{"compound": "Ni2CuAl", "space_group": "P4/mmm", "method": "r2SCAN", "formation energy from the elements [eV per atom]": -0.39, "measured": "Ni2CuAl (alloy, Pm-3m): formation enthalpy = -155.6 kJ/mol (high-temperature direct reaction calorimetry)"}
{"compound": "Cd3Mg3SeTe5", "space_group": "P3m1, no. 156", "method": "LDA", "electron effective mass [mₑ]": 0.12}
{"compound": "C3SSe2Y6", "space_group": "C2/m, no. 12", "system": "+1.5% biaxial (001) strain at constant perpendicular cell length", "method": "r2SCAN", "remark": "without LO-TO splitting", "maximum zone-center phonon frequency (no LO-TO splitting) [cm^-1]": 444}
{"compound": "Au4In3Sn", "space_group": "Im-3m, no. 229", "system": "constrained to the Mg3Au4Sn lattice", "method": "r2SCAN", "DOS within ~0.2 eV of EF [states/eV per atom]": 0.355}
{"compound": "rutile O2Sn", "system": "+0.8% uniaxial deformation along [110]", "method": "BEEF-vdW", "remark": "without LO-TO splitting", "maximum zone-center phonon frequency (no LO-TO splitting) [cm^-1]": 696, "measured": "unstrained O2Sn (rutile, P42/mnm): highest zone-centre phonon = 777 cm⁻¹ (single crystal, B2g mode)"}
{"compound": "Li6S2Se", "space_group": "I4/mmm, no. 139", "system": "(001)-plane biaxial strain: +0.75%", "method": "PBEsol", "calculated band gap [eV]": 3.01}
{"compound": "ordered Cd0.5Hg0.5Se0.5S0.5", "space_group": "Cc, no. 9", "method": "r2SCAN", "atomic volume [Å³ per atom]": 27.4}
{"compound": "Al3PdRh2", "space_group": "P-3m1, no. 164", "method": "LDA", "DOS within ~0.4 eV of EF [states/eV per atom]": 0.483}
{"compound": "MgZn7O8", "space_group": "P3m1", "method": "DD-r2SCANH", "calculated lowest direct bandgap [eV]": 3.813}
{"compound": "Bi2HfO6Sr", "space_group": "R3, no. 146", "system": "9 GPa", "method": "HSE06", "calculated band gap [eV]": 4.15}
{"compound": "Na4Au2PSb", "space_group": "Amm2", "method": "PET-OMat-S (machine-learned potential)", "atomic volume [Å³ per atom]": 24.4}
{"compound": "PtSn3S8", "space_group": "R-3m", "method": "PBEsol", "elastic modulus C13 [GPa]": 20.56, "elastic modulus C33 [GPa]": 104.0, "elastic modulus C44 [GPa]": 27.11, "Poisson's ratio (Voigt–Reuss–Hill average)": 0.227, "aggregate compressional wave velocity VP [km/s]": 4.028, "transverse acoustic velocity vT in polycrystalline form [km/s]": 2.394}